Experimentally, bulk ZrAl3 (tetragonal, I4/mmm) has a band gap of 0 eV (a metal, no gap). With DFT-PBEsol, we obtain for the (100) surface of D022 ZrAl3 in I4/mmm (5.9 Å film) a calculated bandgap energy of 0.00 eV.
With DFT-PBE, we obtain for Ta2AsPO10 in C2, no. 5 (remark: doubtful) a hole conductivity effective mass (directional harmonic mean) of 3.972 m_0.
With DFT-PBEsol, we obtain for cubic scandium(III) nitride a D(E) averaged from about 0.4 eV below to about 0.4 eV above E_F of 0.041 states/eV per atom, an isotropic shear modulus μ (Hill approximation) of 167.1 GPa, a Hill-averaged Young's modulus of 397.9 GPa, a stiffness matrix element C11 of 429.6 GPa, a stiffness matrix element C12 of 106.5 GPa and a stiffness matrix element C44 of 171.0 GPa.
With DFT (LDA), we obtain for InAlO3 in R3c, no. 161 a calculated bandgap energy of 2.57 eV.
Calculations on the (10-10) facet of NiPd in R-3m, no. 166 (film thickness 5.4 Å) with DFT-PBEsol yield a magnetization M of 0.55 μ_B/atom.
With PBE+D3(BJ), we obtain for the V_Ta^{0} defect in WTaS4 in P-6m2, no. 187 (simulation box of 24 atoms) a D(E) averaged from about 0.4 eV below to about 0.4 eV above E_F of 0.285 states/eV per atom.
With DFT (r2SCAN), we obtain for SnGeSi2O8 in Immm, no. 71 a density of 5.627 g/cm3, a mean nearest-neighbour distance of 1.821 Å, a cell length a of 5.736 Å, a length of lattice vector b of 6.135 Å, a lattice parameter c of 6.298 Å and an average distance from Ge to its 6 nearest neighbors of 1.908 Å.
With vdW-DF-cx, we obtain for the (10-10) surface of TiMoN2 in P-3m1 (5.0 Å film) a D(E) averaged from about 0.2 eV below to about 0.2 eV above E_F of 0.533 states/eV per atom.
Calculations on the Bi_Se defect in Hg3SeTe2 in P3m1, no. 156 (1 out of 4) with DFT (LDA) yield a calculated energy of the lowest unoccupied state relative to the highest occupied state of 0.000 eV.
Calculations on PbCdSSe in R3m with DFT-PBE yield a volume of 25.2 Å^3/atom.
With DFT (r2SCAN), we obtain for the (100) surface of Zr3Ta2C5 in R-3m (5.6 Å film) a WF of 4.77 eV.
With PBE0@PBE, we obtain for a nanosheet of GaInSe2 in P3m1, no. 156 (2L) a calculated bandgap energy of 2.37 eV.
With SevenNet-0 (machine-learned potential), we obtain for In2AlGaO6 in Cm a max. Γ phonon freq. (computed cell) of 689.1 cm-1 and a ΔE_mix vs. Cm InGaO3 and Cm InAlO3 of -4.752 meV per atom.
With DFT (LDA), we obtain for the H_i^{0} defect in FeB-type titanium monosilicide in Pnma, no. 62 (32-atom supercell, Si-rich conditions) (remark: doubtful: it includes the strain energy of another functional's geometry) a ΔE_f of -0.24 eV.
With DFT-PBE, we obtain for the (11-20) surface of CrSi in P63/mmc (4.2 Å film) a mean nearest-neighbour distance of 2.336 Å, a separation of the film's two opposite outermost atomic planes of 2.421 Å and a minimum atomic pair distance r_min of 2.336 Å.
Calculations on a (001) surface slab of cobalt monoaluminide (CoAl) (around 12 Å in thickness, indices relative to the ordered structure's axes) with RPBE yield a D(E) averaged from about 0.2 eV below to about 0.2 eV above E_F of 0.858 states/eV per atom, a spin polarisation in the vicinity of the Fermi level of -28.24 % and a maximum site-projected spin moment of 0.683 μ_B.
With DFT-PBE, we obtain for the Cu_Zn defect in ZnMgO2 in P-4m2, no. 115 (1 out of 8) a net spin magnetization integrated over the cell of 1 μ_B and a maximum site-projected spin moment of 0.572 μ_B.
With HSE06@PBE, we obtain for a nanosheet of PbSnSSe (remark: doubtful) a valence band maximum below the vacuum level of 4.87 eV.
Calculations on the V_In^{0} defect (site 1 of 2) in AlIn2Sb3 in P3m1, no. 156 (24-site supercell, all Δμ = 0 relative to the elemental phases) with DFT-PBEsol (remark: doubtful) yield a ΔE_f of 1.96 eV.
With DFT-PBEsol, we obtain for PbSnCs2Cl6 in P4/mmm, no. 123 a ΔE_mix vs. Pm-3m CsPbCl3 and Pm-3m CsSnCl3 of 1.179 meV per atom.
Calculations on Au4Pb2AsP2Sb in Cm with DFT-PBEsol yield a D(E) averaged from about 0.4 eV below to about 0.4 eV above E_F of 0.350 states/eV per atom.
With SevenNet-0 (machine-learned potential), we obtain for YSc3AlN5 in Cm (remark: doubtful: the cell and its end members may not have kept one structure) a ΔE_mix vs. I4/m YSc4N5 and I4/m YAl4N5 of 24.45 meV per atom.
Calculations on the O_i^{0} defect in TiZrN2 in R-3m, no. 166 (simulation box of 28 atoms) with DFT-PBEsol yield a D(E) averaged from about 0.4 eV below to about 0.4 eV above E_F of 0.338 states/eV per atom.
With PBEsol+D3(BJ), we obtain for a nanosheet of As4S3Se3 in Cm, no. 8 (2L) (remark: doubtful) an E_vac − E_CBM of 4.36 eV.
Calculations on a sheet of Sb2S3 with DFT (r2SCAN) (remark: doubtful: it includes the strain energy of another functional's geometry) yield a formation energy per atom of -0.26 eV/atom.
When bulk MgSiAs2 (I-42d) is measured, the optical gap is 1.83 eV (at an unstated temperature). With DFT (r2SCAN), we obtain for the (110) facet of chalcopyrite magnesium silicon arsenide in I-42d, no. 122 (film thickness 6.3 Å) a calculated bandgap energy of 0.57 eV.
Calculations on the (010) facet of TiZrSiGe in P2_1/m, no. 11 (film thickness 5.6 Å) with DFT-PBE (remark: doubtful: it includes the strain energy of another functional's geometry) yield a surface energy per unit area of 1.57 J m-2.
With DFT-PBEsol, we obtain for the V_As^{0} defect (site 1 of 5) in Ga6As5Sb in P1, no. 1 (24-site supercell, all Δμ = 0 relative to the elemental phases) a ΔE_f of 2.64 eV.
With HSE06@PBE, we obtain for the (11-20) facet of Mg2PCl in P3m1, no. 156 (film thickness 7.9 Å) an E_vac − E_CBM of 3.20 eV.
With AM05, we obtain for the (10-11) facet of Sb3In2 in P-3m1, no. 164 (film thickness 10.7 Å) (remark: doubtful: it includes the strain energy of another functional's geometry) a surface energy per unit area of 0.33 J m-2.
With rev-vdW-DF2, we obtain for SnGeSe2 in Pmc2_1, no. 26 a volume of 25.3 Å^3/atom.
With DFT-PBE, we obtain for the (100) surface of OsSnS in Pmn21 (6.1 Å film) (remark: doubtful: the gap is so narrow that the bands may be crossed or inverted) a calculated bandgap energy of 0.13 eV.